Calculated properties

1. orthorhombic Pd2NiTe2 in Ibam, No. 72, (010) surface, 22.5 Å film: MACE-MPA-0 (machine-learned potential) specific surface energy 0.18 J m-2
2. NiAs-type titanium monoselenide in P6_3/mmc, No. 194, tungsten on the titanium site, 1 in 18: r2SCAN+SOC electronic density of states near the Fermi level (within about 0.4 eV) 0.675 states/eV per atom
3. NiCuZnAl in P4mm, neutral Cu-on-Zn antisite, 32-atom cell: WC electronic density of states near the Fermi level (within about 0.4 eV) 0.357 states/eV per atom
4. InGa2S4 in Pm: PET-OMat-S (machine-learned potential) (remark: doubtful: it includes the strain energy of another functional's geometry) formation enthalpy -0.50 eV atom⁻¹
5. monoclinic Sc5Pd4Ge6 in C2/m, No. 12, neutral palladium vacancy defect, 30-atom cell, from the pure elements: DFT-r2SCAN defect formation energy 2.02 eV
6. rhombohedral Ti2PdCu2Zn2 in R-3m, No. 166: DFT-HSE06 computed band gap E_g 0.00 eV
7. cubic PtPdAuBi in F-43m, No. 216, neutral palladium vacancy defect, 32-atom cell: DFT-PBEsol (remark: doubtful) electronic density of states near the Fermi level (within about 0.4 eV) 0.406 states/eV per atom
8. cubic HfCoNiIn in F-43m, No. 216, iron on the nickel site, 1 in 8: DFT-PBEsol electronic density of states near the Fermi level (within about 0.4 eV) 0.765 states/eV per atom, spin polarisation in the vicinity of the Fermi level -6.87 %, total spin magnetic moment of the cell 4.607 μ_B, highest spin magnetic moment among all atomic sites 0.810 μ_B
9. SnGeSSe3 in P3m1, neutral S-on-Sn antisite (next to 3 S and 3 Se), 36-atom cell: B3PW91 computed largest gap near E_F 1.194 eV, computed E_LUMO − E_HOMO 1.194 eV
10. tetragonal dicobalt boride in I4/mcm, No. 140: DFT-r2SCAN net magnetization 0.88 μB/atom; vs observed: net moment 0.54 μB/atom (at a low temperature, by magnetometry, on a single crystal)
11. beta-NiMn, tantalum on the nickel site, 1 in 16: DFT-PBEsol electronic density of states near the Fermi level (within about 0.4 eV) 0.814 states/eV per atom, spin polarisation in the vicinity of the Fermi level -39.55 %, total spin magnetic moment of the cell 64.41 μ_B, highest spin magnetic moment among all atomic sites 3.380 μ_B
12. orthorhombic VNbO4 in Cmm2, No. 35, (100) surface, 9.9 Å film: DFT-HSE06 E_vac − E_F 4.51 eV
13. orthorhombic BaEr2NiO5 in Immm, No. 71: SevenNet-0 (machine-learned potential) cell volume per atom 13.7 Å3/atom; vs observed: volume 13.54 Å³/atom (diffraction)
14. monoclinic Fe2Pd3Ni in C2/m, No. 12, (100) surface, 11.8 Å film: DFT-PBEsol E_vac − E_F 4.41 eV
15. trigonal ScAlN2 in P3m1, No. 156, (11-20) surface, 5.0 Å film: DFT-HSE06 computed lowest direct bandgap 2.817 eV
16. tetragonal Al2PAs in I-42d, No. 122, (110) surface, 7.9 Å film: DFT-r2SCAN valence band maximum below the vacuum level 5.83 eV
17. trigonal Fr2RuF6 in P-3m1, No. 164, neutral native ruthenium interstitial, 27-atom cell: r2SCAN+rVV10 electronic density of states near the Fermi level (within about 0.4 eV) 0.309 states/eV per atom, spin polarisation in the vicinity of the Fermi level -58.63 %, total spin magnetic moment of the cell 4.05 μ_B, highest spin magnetic moment among all atomic sites 1.207 μ_B
18. tetragonal TiFe2In in P4/mmm, No. 123, (110) surface, 8.5 Å film: DFT-PBEsol (remark: doubtful) average nearest-neighbor distance 2.462 angstrom, slab thickness between the outermost nuclei 7.342 angstrom, closest atom–atom distance 2.375 angstrom
19. B8 barium oxide, (11-20) surface, 3.7 Å film: r2SCAN+rVV10 valence band maximum below the vacuum level 2.06 eV; vs observed: BaO (Fm-3m): ionisation energy 5 eV (photoemission threshold)
20. monoclinic Ag2CdP2S6 in C2/c, No. 15: HSE06+D3 cell volume per atom 21.8 Å3/atom
21. monoclinic HfNbCoSi2 in C2/m, No. 12, (010) surface, 5.7 Å film: DFT-r2SCAN specific surface energy 2.66 J m-2
22. orthorhombic RuNiCu in Imm2, No. 44, (010) surface, 9.0 Å film: DFT-PBEsol average nearest-neighbor distance 2.489 angstrom, slab thickness between the outermost nuclei 7.278 angstrom, closest atom–atom distance 2.458 angstrom
23. monoclinic Cu3AgP4Se4 in Pm, No. 6: DFT-PBEsol cell volume per atom 19.7 Å3/atom
24. tetragonal SrFeRhAs2 in I-4m2, No. 119: DFT-r2SCAN formation enthalpy -0.65 eV atom⁻¹